Computed values

compound	space group	system	measured	theory	result
SnZrPb₂O₆	#160	-	-	DFT (PBE)	length of lattice vector a 5.888 Å; unit-cell edge length c 14.67 Å; D_calc 8.146 g/cc; mean nearest-neighbour distance 2.139 Å; distance from tin to the closest atom in its first coordination shell 2.054 Å; longest Sn–neighbour distance in the first coordination sphere 2.134 Å
ScTaO4	P-4m2	at 4 GPa	-	DFT (PBEsol)	length of lattice vector a 3.469 Å; unit-cell edge length c 5.095 Å; D_calc 7.852 g/cc; mean nearest-neighbour distance 2.012 Å
Hf₃CN₂	#164	-	-	DFT (PBE)	length of lattice vector a 3.240 Å; unit-cell edge length c 7.907 Å; D_calc 13.30 g/cc; mean nearest-neighbour distance 2.268 Å
VAgF₄	#15	-	-	PBE+U	length of lattice vector a 12.76 Å; lattice parameter b 5.201 Å; unit-cell edge length c 5.645 Å; β (conventional cell) 97.70 deg
La₂AsN	#123	-	-	DFT (PBE)	length of lattice vector a 4.112 Å; unit-cell edge length c 5.843 Å; D_calc 6.163 g/cc; mean nearest-neighbour distance 2.908 Å
ordered W₀.₇₅Mo₀.₂₅O₃	#25	-	-	DFT (PBEsol)	length of lattice vector a 5.320 Å; lattice parameter b 10.64 Å; unit-cell edge length c 3.937 Å; D_calc 6.253 g/cc; mean nearest-neighbour distance 1.826 Å; distance from molybdenum to the closest atom in its first coordination shell 1.719 Å
Si3As3N	P63/m	-1.5% biaxial strain in the (0001) plane	-	r2SCAN meta-GGA	length of lattice vector a 9.116 Å; unit-cell edge length c 3.885 Å; D_calc 3.837 g/cc; mean nearest-neighbour distance 2.005 Å; distance from arsenic to the closest atom in its first coordination shell 2.357 Å; longest As–neighbour distance in the first coordination sphere 2.358 Å
SnZnPt₆	#123	under uniaxial strain of -2.4% in the [001] direction	-	DFT (PBE)	length of lattice vector a 5.703 Å; unit-cell edge length c 3.901 Å; D_calc 17.73 g/cc; mean nearest-neighbour distance 2.790 Å; distance from tin to the closest atom in its first coordination shell 2.837 Å; longest Sn–neighbour distance in the first coordination sphere 2.851 Å
A-type La₂O₃	-	(0001) in-plane biaxial strain of -1.6%	unstrained La2O3 (P-3m1): a = 3.93, c = 6.139 Å (powder X-ray diffraction), density 6.58 g/cm³	r2SCAN meta-GGA	length of lattice vector a 3.868 Å; unit-cell edge length c 6.243 Å; D_calc 6.688 g/cc; mean nearest-neighbour distance 2.411 Å; distance from lanthanum to the closest atom in its first coordination shell 2.336 Å; longest La–neighbour distance in the first coordination sphere 2.712 Å
cubic LaAlO3	Pm-3m	-2.4% biaxial strain in the (111) plane	unstrained LaAlO3 (perovskite, Pm-3m): a = 3.78 Å; unstrained LaAlO3 (perovskite, R-3c): density 6.532 g/cm³ (from unit-cell volume)	DFT (PBEsol)	length of lattice vector a 3.727 Å; D_calc 6.867 g/cc; mean nearest-neighbour distance 2.011 Å; distance from oxygen to the closest atom in its first coordination shell 1.863 Å; longest O–neighbour distance in the first coordination sphere 1.863 Å; out-of-plane strain normal to (111) 1.237 %
AlTi₆BSb	#174	-	-	DFT (PBE)	length of lattice vector a 7.054 Å; unit-cell edge length c 3.384 Å; D_calc 5.087 g/cc; mean nearest-neighbour distance 2.553 Å
ordered AlSe₀.₅S₀.₅	#187	P6̄m2 ordering, 33% unlike pairs	-	PBE+D3(BJ)	length of lattice vector a 3.638 Å; unit-cell edge length c 16.04 Å; D_calc 2.981 g/cc; mean nearest-neighbour distance 2.382 Å